We ran rigid-ion Morse (force field) on Zr3GeO8 [I-42m] (biaxially strained by +1.6% in the (001) plane) and found that its atomic volume is 11.4 Å³ per atom. Experimentally, unstrained Zr3GeO8 (I-42m) has a volume of 10.91 Å³/atom (diffraction).

We ran PBE on ZrTiSe4 [I-4m2] (+4.5% biaxial strain in the (001) plane) (remark: doubtful) and found that its DOS within ~0.2 eV of EF is 0.179 states/eV per atom.

When ZnWO4 (zinc tungsten oxide) [C2/c] is calculated with HSE06@PBE, the calculated smallest direct gap is 5.035 eV.

We ran revPBE on HgSnN2 [R3m] and found that its ΔHf is 0.62 eV/atom.

We ran EAM (force field) on intermetallic TiPt4Al [F-43m] (remark: without LO-TO splitting) and found that its highest Γ-point phonon frequency is 211 1/cm.

When In6TeSe2S3 [Cm] (uniaxially strained by -3.6% along [100]) is calculated with LDA, the hole eff. mass (directional harmonic avg.) is 0.132 mₑ.

When ordered Hf0.5Ti0.5Ge [Cmmm] (uniaxially strained by -1.5% along [010]) is calculated with PBE, the lattice constant a is 3.849 Å, the unit cell dimension b is 4.789 Å, the c is 7.602 Å, the ρ_calc is 8.807 g/cm3, the mean NN distance is 2.673 Å and the shortest Hf–neighbor distance in the first coordination shell is 2.770 Å.

When Gd3Ag2Cd6 [Im-3m] is calculated with PBE+U, the largest single-site spin moment (m_max) is 7.120 μ_B.

We ran PET-OMat-S (machine-learned potential) on ordered In0.5Ga0.5Sb [P3m1] and found that its Voigt–Reuss–Hill shear modulus is 20.90 GPa, its Young's modulus E in the Hill approximation is 53.17 GPa, its C11 is 68.31 GPa, its C12 is 27.70 GPa, its C13 is 19.07 GPa and its C33 is 81.37 GPa.

We ran HSE06@PBE on BaMg2P2 (barium magnesium phosphide) [P-3m1] and found that its calculated energy band gap is 1.82 eV.

When YScAlN3 (yttrium scandium aluminum nitride) [Imm2] (-3% (010) biaxial strain, out-of-plane dimension fixed) is calculated with PBEsol, the mean NN distance is 2.091 Å, the shortest Sc–neighbor distance in the first coordination shell is 2.093 Å and the maximum first-shell bond length around scandium is 2.324 Å.

When Ta2Nb4AsP5 [Imm2] (+1.5% (001) biaxial strain, out-of-plane dimension fixed) is calculated with PET-OMAD-S (machine-learned potential), the strain energy Es is 9.916 meV per atom and the avg. in-plane stress (+ = tension) is 6.428 GPa.

When LaB6 (lanthanum boride) [Pm-3m] is calculated with LDA, the DOS within ~0.2 eV of EF is 0.132 states/eV per atom.

We ran rVV10 on WSTe [P3m1] (same cell size and shape as HfSTe) (remark: without LO-TO splitting) and found that its highest Γ-point phonon frequency is 220 1/cm.

We ran MACE-MPA-0 (machine-learned potential) on La5YO9 [R3] and found that its Voigt–Reuss–Hill shear modulus is 29.93 GPa, its Young's modulus E in the Hill approximation is 82.34 GPa, its C11 is 186.5 GPa, its C12 is 117.1 GPa, its C13 is 73.93 GPa and its C33 is 129.0 GPa.

When InGaZnO4 (indium gallium zinc oxide) [Imma] is calculated with PBEsol, the atomic volume is 11.6 Å³ per atom.

We ran PBE+D3(BJ) on SnC (tin carbide) [P63mc] (under 12 GPa) and found that its calculated smallest direct gap is 1.502 eV.

When Hf3Ti3N4O6 [Cm] (biaxially strained by +1.2% in the (001) plane) is calculated with r²SCAN, the avg. in-plane stress (+ = tension) is 4.949 GPa.

When KI [Fm-3m] (at 2 GPa) is calculated with PET-MAD-S 1.6 (machine-learned potential), the atomic volume is 39.1 Å³ per atom. In experiments on KI (Fm-3m) at ambient pressure, the volume is 44.09 Å³/atom (diffraction).

When SrCaMn2O6 (strontium calcium manganese oxide) [Fm-3m] is calculated with PBEsol (remark: not the ground state), the ρ_calc is 5.223 g/cm3, the mean NN distance is 2.034 Å, the lattice constant a is 7.514 Å and the avg. NN distance at the Mn site (6 neighbors) is 1.878 Å.

When NaLiTa2O6 (sodium lithium tantalum oxide) [Cmmm] is calculated with PBE, the conduction-band effective mass is 0.44 mₑ.

We ran revPBE+D3(BJ) on NaP2BiSe6 [P21] (biaxially strained by -0.5% in the (001) plane) and found that its hole eff. mass (directional harmonic avg.) is 1.509 mₑ.

We ran PBE on intermetallic Fe3Co5 [Pmm2] (uniaxial ε_[001] = +1.5%, ε⊥ = 0) and found that its DOS within ~0.2 eV of EF is 0.868 states/eV per atom, its near-EF spin polarization is -64.56 %, its largest single-site spin moment (m_max) is 2.770 μ_B, its strain energy Es is 2.779 meV per atom and its uniaxial stress (tension positive) is 5.143 GPa.

We ran PBE on rutile-type IrO2 (+1.5% (110) biaxial strain, out-of-plane dimension fixed) and found that its DOS within ~0.2 eV of EF is 0.525 states/eV per atom, its strain energy Es is 10.72 meV per atom and its avg. in-plane stress (+ = tension) is 10.08 GPa.